Simulation summary

Compound; Space group; System; Theory; Computed band gap [eV]; experiment
Cl5CuFLiSr; P1; -; HISS; 1.74; -
CaLa2OSn; P4/mmm; -; HSEsol+SOC; 0.00; -
α-AlC2Ti3; -; -; LDA; 0.00; band gap 0 eV (MAX phase, a metal, no gap)
IrKTe2; P-3m1; -; HISS; 1.85; -
Cu3Se2Tl; C2/m; -; HISS; 1.18; -
Al2CuW3; P2/m; at the lattice parameters of Ti3CuAl2; HLE17; 0.00; -
In2N3Sc; Imm2; -; r2SCAN; 1.43; -
NbRuNiAl; I-4m2; -; HSE06; 0.00; -
Cd2S2SeTeZn2; Cm; -; r2SCAN; 0.99; -
Cd4Se7Zn3; R3m; at the lattice parameters of Cd4Zn3S7; revPBE0+SOC; 2.53; -
LiO; P42/mmc; at the lattice parameters of AgO; HSE06; 0.00; unstrained LiO (P63/mmc): optical gap 3.0 eV (powder, 295 K, UV/Vis diffuse reflectance)
AuCsTe2Zn; Cmme; -; HSE06; 2.19; -